orthorhombic BiNbO4 (space group Cmc21), -2% [010] uniaxial strain by r²SCAN -> volume per atom 13.7 Å³ per atom [measured: unstrained BiNbO4 (P-1): volume 13.55 Å³/atom (diffraction)]